Computed values

According to DFT-HSE06, B2O3 (Imm2) has a calculated minimum direct energy gap of 8.63 eV, a ρ_calc of 3.14 g/cc and an energy above the lowest-energy combination of other phases of 65 meV per atom. When B2O3 (amorphous) is measured, the density is 1.844 g/cm³ (291 to 298 K).

At the DFT-HSE06 level, rhombohedral Mo3MgTe4I4 (R3m) shows a calculated minimum direct energy gap of 1.17 eV.

At the rev-vdW-DF2 level, hexagonal GeSb2Te4 (R-3m) shows a calculated minimum direct energy gap of 0.26 eV.

According to DFT-HSE06, ZnInAlO4 (Cmcm) has a calculated minimum direct energy gap of 3.53 eV, a calculated band gap with SOC of 3.35 eV, a ρ_calc of 5.59 g/cc and an energy above the lowest-energy combination of other phases of 94 meV per atom.

At the DFT-HSE06 level, monoclinic BN (boron nitride) (Pm) shows a calculated minimum direct energy gap of 2.22 eV. As measured, BN (hexagonal (layered), P63/mmc) has a smallest direct gap of 6.42 eV (film, 300 K, photocurrent excitation spectroscopy).

At the DFT-r2SCAN level, orthorhombic Lu2BaO4 (Pnma) shows a calculated minimum direct energy gap of 3.54 eV.

According to DFT-HSE06, tetragonal Sn2Ba3O5S2 (I4/mmm) has a calculated minimum direct energy gap of 1.62 eV.

At the DFT-HSE06 level, cubic antiperovskite BiCa3N shows a calculated minimum direct energy gap of 1.05 eV.

According to DFT-HSE06, monoclinic CdBaTe2 (P2_1/c) has a calculated minimum direct energy gap of 2.26 eV, a ρ_calc of 5.20 g/cc and an energy above the lowest-energy combination of other phases of 66 meV per atom.

According to r²SCANh, monoclinic Zn2I3Cl3 (C2) has a calculated minimum direct energy gap of 2.88 eV, a calculated band gap with SOC of 2.61 eV, a ρ_calc of 3.70 g/cc and an energy above the lowest-energy combination of other phases of 5 meV per atom.

According to DFT-HSE06, hexagonal GaInO3 (P6_3/mmc) has a calculated minimum direct energy gap of 3.51 eV. Experimentally, GaInO3 (β-Ga2O3 type, C2/m) has a band gap of 3.3 eV (approximate).

At the DFT-HSE06 level, rhombohedral SnCd3Cu9Sb3Se13 (R3) shows a calculated minimum direct energy gap of 1.85 eV, a ρ_calc of 5.80 g/cc and an energy above the lowest-energy combination of other phases of 7 meV per atom.

At the DFT-HSE06 level, orthorhombic Cs3AlCH2Te2 (Pbca) shows a calculated minimum direct energy gap of 3.06 eV.

At the DFT-HSE06 level, cubic NF3 (nitrogen trifluoride) (I-43m) shows a calculated minimum direct energy gap of 8.72 eV.

According to r²SCAN0, Cs4Al2O4(O2) (C2) has a calculated minimum direct energy gap of 4.35 eV, a ρ_calc of 4.45 g/cc and an energy above the lowest-energy combination of other phases of 49 meV per atom.

According to HSEsol, trigonal Sn3AgPt2Th2Tm (P3m1) (remark: 4f levels left out) has a calculated minimum direct energy gap of 1.08 eV and a calculated band gap with SOC of 0.41 eV.